{"compound": "hexagonal HfSnB", "space_group": "P-6m2", "method": "r2SCAN", "formation energy from the elements [eV/atom]": -0.60}
{"compound": "monoclinic ZnWO2Cl4", "space_group": "Cm", "method": "optB86b-vdW", "density ρ [g/cc]": 3.94}
{"compound": "monoclinic PbBe2(PO4)2", "space_group": "P2_1/c", "method": "r²SCAN+rVV10", "net magnetization [Bohr magnetons per atom]": 0.00}
{"compound": "InGaSe3", "space_group": "Cc", "method": "r2SCAN", "net magnetization [Bohr magnetons per atom]": 0.00}
{"compound": "Na2SrGeO4", "space_group": "Cmc21", "method": "r2SCAN", "density ρ [g/cc]": 4.11, "energy above the convex hull of competing phases [meV per atom]": 37, "atomization energy per atom [eV/atom]": 4.62}
{"compound": "triclinic KSn(SO4)F", "space_group": "P-1", "method": "r²SCAN+rVV10, calibrated", "¹¹⁹Sn isomer shift [mm/s]": 3.67}
{"compound": "monoclinic NaCrGeS4", "space_group": "Pm", "method": "r²SCANh", "r2SCANh band gap [eV]": 1.54, "difference between the direct and fundamental band gaps (r2SCANh) [eV]": 0.33}
{"compound": "trigonal HgTlBi", "space_group": "P3m1", "method": "PBEsol", "net magnetization [Bohr magnetons per atom]": 0.00}
{"compound": "orthorhombic VCuP", "space_group": "Pnma", "method": "r2SCAN", "maximum local magnetic moment [μ_B]": 1.82, "magnetic polarization J [T]": 0.00, "absolute DOS spin polarization at EF [%]": 0.0, "energy of the lowest non-ferromagnetic order relative to the ferromagnetic state [meV per magnetic atom]": -83}
{"compound": "cubic perovskite CsMgH3", "method": "r2SCAN", "density ρ [g/cc]": 3.50, "atomization energy per atom [eV/atom]": 2.16}
{"compound": "HfNI", "space_group": "R-3m", "method": "a calculation of effective masses (r²SCAN on HSE06+D3's structure, without spin-orbit coupling)", "mh* along the lightest direction [mₑ]": 0.59, "highest hole effective mass in any crystal direction [mₑ]": 1.97, "splitting between the top two valence bands at the VBM [eV]": 0.00, "minimum interband spacing to the next-higher band over near-edge electron states [eV]": 1.31, "minimum splitting between the top two valence bands near the VBM [eV]": 0.00}
{"compound": "AgI", "space_group": "Fm-3m", "method": "r2SCAN", "formation energy from the elements [eV/atom]": -0.27, "experiment": "AgI (phase not stated): formation enthalpy = -62.3 kJ/mol (298 K)"}
{"compound": "triclinic CsNaB2Se6", "space_group": "P1", "method": "r²SCAN+rVV10", "formation energy from the elements [eV/atom]": -0.60}
{"compound": "monoclinic NaYGeSe4", "space_group": "P2_1/m", "method": "r2SCAN", "net magnetization [Bohr magnetons per atom]": 0.00}
{"compound": "Föppl-structure lithium peroxide", "method": "r²SCAN+rVV10", "mean atomic volume [A^3/atom]": 7.9, "experiment": "volume = 8.37 Å³/atom (diffraction)"}
{"compound": "Ti2Os", "space_group": "Cmcm", "method": "isotropic Eliashberg theory in PBEsol", "isotropic Migdal–Eliashberg critical temperature [K]": 0.7}
{"compound": "tetragonal Ti3Mo2In", "space_group": "P4/mmm", "method": "r2SCAN", "net magnetization [Bohr magnetons per atom]": 0.00}
{"compound": "hexagonal Ba3FeN3", "space_group": "P6_3/m", "method": "r2SCAN", "mean atomic volume [A^3/atom]": 22.6}
{"compound": "rhombohedral SrPd3H2", "space_group": "R-3m", "method": "r2SCAN", "mean atomic volume [A^3/atom]": 14.2}
{"compound": "orthorhombic Nd3TaO7", "space_group": "Cmc2_1", "method": "r2SCAN", "bulk modulus K [GPa]": 128}
{"compound": "trigonal YAlI", "space_group": "P-3m1", "method": "anisotropic Eliashberg theory in PBEsol", "superconducting critical temperature Tc (anisotropic Migdal–Eliashberg) [K]": 0.0}
{"compound": "NaBeBN2", "space_group": "Fmmm", "method": "r2SCAN", "net magnetization [Bohr magnetons per atom]": 0.00}
{"compound": "hexagonal Zr2SnB", "space_group": "P6_3/mmc", "method": "a learned potential, Reuss's bound at 300 K, on a structure that the potential relaxed and DFT didn't", "Reuss bulk modulus at room temperature from a machine-learning interatomic potential [GPa]": 116.9}
{"compound": "monoclinic CsScS3", "space_group": "P2_1/c", "method": "r2SCAN", "mean atomic volume [A^3/atom]": 30.9}